Simulation summary

Compound  Space group  Method  Remark  Result  measured
BaIrIn2  Cmcm, orthorhombic  optB86b-vdW  -  V/N 26 Å³/atom  volume = 25.71 Å³/atom (diffraction)
X2-Sc2SiO5  -  a photodiode's simulation (drift-diffusion, with HSE06's gap and AMSET on r²SCAN's bands)  for evenly absorbed light, since the calculation absorbs none  photodiode f_3dB 1.21 GHz; saturation photocurrent density 757.3 A/cm²  -